Calculated properties

hexagonal Mg-Mn-Ni compound Mg₂MnNi₃ (P6₃/mmc, #194) by DFT (PBEsol) -> ΔHf -0.16 eV/atom
Rh8In (I4/mmm) by r2SCAN meta-GGA -> ΔHf -0.04 eV/atom
ZrTaW2C4 (P21/m) by r²SCAN+SOC (remark: doubtful: it includes the strain energy of another functional's geometry) -> ΔHf -0.38 eV/atom
orthorhombic ordered ScSBr₀.₅I₀.₅ (Pmm2, #25), 2D sheet, 1-layer-thick film by rVV10 -> ΔHf -1.92 eV/atom
rhombohedral SiSbSe₃ (R3̄, #148), 2D sheet, 1-layer-thick film by SevenNet-0+D3(BJ) (machine-learned potential) -> ΔHf -0.29 eV/atom
Sc2Zr2O7 (C2/m) by MACE-MPA-0 (machine-learned potential) -> ΔHf -3.48 eV/atom
β-RbCrCl3 (C2/m) by HSE06 hybrid DFT (remark: not the ground state) -> ΔHf -1.75 eV/atom
tetragonal Ag-Cu-In compound Ag₄CuIn (P4/mmm, #123) by HSE06 hybrid DFT (remark: doubtful: it includes the strain energy of another functional's geometry) -> ΔHf 0.02 eV/atom
monoclinic ordered HfTe₁.₅Se₂.₅ (Pm, #6) by HSE06 hybrid DFT -> ΔHf -0.76 eV/atom
cubic Mg-Au-Sn compound MgAu₂Sn (Fm3̄m, #225) by MACE-MPA-0 (machine-learned potential) -> ΔHf -0.32 eV/atom
monoclinic Bi₂PbCaAs₂O₁₂ (C2, #5) by MS-PBEl (remark: doubtful: it includes the strain energy of another functional's geometry) -> ΔHf -1.22 eV/atom
ScZnIn2 (Cmcm) by HSE06 hybrid DFT (remark: doubtful: it includes the strain energy of another functional's geometry) -> ΔHf -0.31 eV/atom
Ag8In2Sn (C2/m) by r2SCAN meta-GGA -> ΔHf -0.01 eV/atom
rhombohedral Ta-V-Mo compound Ta₂V₃Mo (R3̄m, #166) by OFR2 (remark: doubtful: it includes the strain energy of another functional's geometry) -> ΔHf -0.16 eV/atom
rhombohedral magnesium aluminum oxide (R3m, #160) by r2SCAN meta-GGA -> ΔHf -3.21 eV/atom [observed: MgAl2O4 (Fd-3m): formation enthalpy = -2310.4 kJ/mol (298 K)]
tetragonal Mg-Au-Ag compound Mg₂Au₂Ag (P4/mbm, #127) by r²SCAN-L (remark: doubtful: it includes the strain energy of another functional's geometry) -> ΔHf -0.38 eV/atom
monoclinic InCu₂SeS₂ (Cc, #9) by r2SCAN meta-GGA -> ΔHf -0.52 eV/atom
monoclinic NbTaScYO₈ (P2, #3) by r2SCAN meta-GGA -> ΔHf -3.49 eV/atom
orthorhombic Zr-Hf-Ta-Co compound ZrHf₃TaCo (Imm2, #44) by DFT (PBEsol) -> ΔHf -0.06 eV/atom
AgIn3Sb2Te2 (P-4m2) by r²SCAN+D4 -> ΔHf -0.28 eV/atom
cubic Hf-Rh compound Hf₂Rh (Fd3̄m, #227) by r²SCAN+SOC (remark: doubtful: it includes the strain energy of another functional's geometry) -> ΔHf -0.64 eV/atom [observed: formation enthalpy = -201 kJ/mol (give or take 0.016)]
GaO (Immm) by r²SCAN+rVV10 -> ΔHf -1.73 eV/atom
rhombohedral Pd-Ni-Cu compound PdNiCu₂ (R3̄m, #166) by AM05 (remark: doubtful: it includes the strain energy of another functional's geometry) -> ΔHf 0.02 eV/atom
monoclinic Nb-Mn-Ru-Ir compound Nb₄MnRuIr₆ (C2/m, #12) by DFT (PBEsol) (remark: doubtful: it relaxed to a cell whose proportions differ from the given one's by over 8%) -> ΔHf -0.51 eV/atom
tetragonal Cd₄AsSe₂I (I4̄2m, #121) by r2SCAN meta-GGA -> ΔHf -0.59 eV/atom
orthorhombic barium tin sulfide BaSnS₃ (Pnma, #62) by r²SCAN+D3(BJ) -> ΔHf -1.45 eV/atom
tetragonal hafnium niobium telluride Hf₂NbTe₂ (I4/mmm, #139), 2D sheet, 1-layer-thick film by rev-vdW-DF2 -> ΔHf -0.51 eV/atom
SrMgGe3 (Cmcm) by r2SCAN meta-GGA (remark: doubtful: it includes the strain energy of another functional's geometry) -> ΔHf -0.35 eV/atom
triclinic Ag-Ir-Au compound AgIrAu₁₀ (P1̄, #2) by r2SCAN meta-GGA -> ΔHf 0.09 eV/atom
LaY5N6 (C2/m) by BLYP (remark: doubtful: it includes the strain energy of another functional's geometry) -> ΔHf -1.68 eV/atom
orthorhombic La-Pt-Pd compound La₄PtPd₃ (Pmm2, #25) by AM05 (remark: doubtful: it includes the strain energy of another functional's geometry) -> ΔHf -0.82 eV/atom
monoclinic Rb₂Si₂Se₅ (C2/c, #15) by OFR2 (remark: doubtful: it includes the strain energy of another functional's geometry) -> ΔHf -0.87 eV/atom